First-principles data

GGA-PBE gives Mo2SiP [No. 187] an enthalpy of formation of -0.51 eV per atom.
GGA-PBE predicts that B1 NbC (+1.2% [110] uniaxial strain) has a density of states N(E) averaged over approximately EF ± 0.2 eV of 0.367 states/eV per atom, an average vF of 7.991 10⁵ m/s, a ħω_p (directional average) of 7.508 eV and a ρ × λ (directional average) of 7.115 10⁻¹⁶ Ω m².
Measurements on unstrained Sn (I41/amd) find a volume of 27.06 Å³/atom (298 K, diffraction). GFN1-xTB (tight binding) gives beta-Sn [No. 141] ((001) in-plane biaxial strain of -0.8%) an average volume per atom of 21.9 Å3/atom.
r²SCAN gives NbVCO [No. 156] an average volume per atom of 10.1 Å3/atom.
GGA-PBEsol predicts that NbRuN2 [No. 164] (remark: without LO-TO splitting) has a highest optical phonon frequency at Γ of 658 cm⁻¹.
In the lab, Nb (Im-3m) at ambient pressure shows a Young's modulus of 103.4 GPa (298 K). In the lab, Nb (bcc, Im-3m) at ambient pressure shows a shear modulus of 37.5 GPa, a C11 of 246 GPa, a C44 of 28.7 GPa (298 K) and a Poisson's ratio of 0.39. In the lab, Nb (cubic, Im-3m) at ambient pressure shows a C12 of 134 GPa (single crystal, 298 K). PET-OMAD-S (machine-learned potential) predicts that Nb [No. 229] (under an applied pressure of 1.5 GPa) has a modulus of rigidity (Hill average) of 22.86 GPa, a Young's modulus (Voigt–Reuss–Hill average) of 65.32 GPa, a single-crystal elastic constant C11 of 202.5 GPa, a single-crystal elastic constant C12 of 127.3 GPa, a single-crystal elastic constant C44 of 16.19 GPa and a Poisson's ratio (Voigt–Reuss–Hill average) of 0.429.
GGA-PBE gives NiHfGe [No. 216] (using the TiNiGe cell parameters) a computed minimum direct energy gap of 1.223 eV.
optB88-vdW gives AlBN2 [No. 115] ((110) in-plane biaxial strain of -1%) a reciprocal of the direction-averaged inverse hole effective mass of 0.731 m_e, a strain-induced change in total energy of 2.496 meV atom⁻¹ and a mean biaxial stress (tension positive) of -4.792 GPa.
PBE+D4 predicts that antifluorite Rb2S [No. 225] (+2.25% [001] uniaxial strain) has a computed band gap of 1.97 eV.
Measurements on Na (Im-3m) find a resistivity of 4.69 μΩ cm (bcc, 293 K). r²SCAN predicts that Na [No. 229] has a room-temperature resistivity of 3.0 μΩ-cm.
GGA-PBE gives In3CuAg [No. 156] (remark: doubtful: it includes the strain energy of another functional's geometry) an enthalpy of formation of 0.08 eV per atom.
r²SCAN gives Al3NP2 [No. 156] (under biaxial strain of +1.6% in the (11-20) plane, other dimensions fixed) a computed band gap of 0.38 eV.
GGA-PBEsol gives L12 Al3Sc an electron-phonon interaction constant lambda of 0.193 and an electron MFP at 300 K of 22.21 nm.
r²SCAN gives AgTa2 [No. 164] a bulk resistivity × MFP, basal plane of 14.52 10⁻¹⁶ Ω m² and a ρλ along the c-axis of 4.733 10⁻¹⁶ Ω m².
GGA-PBEsol gives RhIrAl2 [P4/mmm] (on the lattice of RhNiAl2) a bulk resistivity × MFP, basal plane of 17.64 10⁻¹⁶ Ω m² and a ρλ along the c-axis of 20.89 10⁻¹⁶ Ω m².
GGA-PBEsol predicts that LiMgAs [F-43m] (at 20 GPa) has a lowest Γ-point phonon frequency excluding acoustic modes (imaginary reported as negative) of 354.9 cm⁻¹, a lattice thermal conductivity at 300 K, averaged over x, y and z of 58.10 W/(m·K) and a Tr(κL)/3 at 300 K with zero isotopic mass variance of 59.45 W/(m·K).
In experiments on Y (P63/mmc), the bulk modulus is 40 GPa (hcp, equation of state fit). GGA-PBE predicts that hcp Y [No. 194] has a bulk modulus B of 42 GPa.
Experiment gives Ag (Fm-3m) a volume of 17.05 Å³/atom (293 K, diffraction). GGA-PBEsol gives Ag [Im-3m] an average volume per atom of 16.8 Å3/atom.
GGA-PBEsol gives Mg2PI [No. 166] an average volume per atom of 23.1 Å3/atom.
PET-OMat-S (machine-learned potential) gives SnCuLi2 [No. 216] an enthalpy of formation of -0.34 eV per atom.
In experiments on ZnSe (F-43m), the hole mass is 0.6 m_e (zincblende). PBE+SOC gives zinc-blende ZnSe [No. 216] a reciprocal of the direction-averaged inverse hole effective mass of 0.198 m_e.
As measured, unstrained IrO2 (rutile, P42/mnm) has a resistivity of 28 μΩ cm (single crystal, in the basal plane, 300 K, resistivity) and a resistivity of 49 μΩ cm (single crystal, along c, 300 K, resistivity). GGA-PBEsol predicts that rutile-type IrO2 (under biaxial strain of +2.4% in the (001) plane, other dimensions fixed) has a phonon-limited basal-plane resistivity at 300 K of 8.476 μΩ-cm, a phonon resistivity ρph parallel to c at T = 300 K of 13.81 μΩ-cm, an electron-phonon interaction constant lambda of 0.166 and an electron MFP at 300 K of 13.77 nm.
GGA-PBEsol predicts that Al3Ba3SiGe2H3 [No. 146] has an average volume per atom of 20.5 Å3/atom.
When SnZr3 (Pm-3n) is measured, the volume is 22.31 Å³/atom (diffraction). GGA-PBEsol gives A15 SnZr3 [No. 223] an average volume per atom of 21.6 Å3/atom.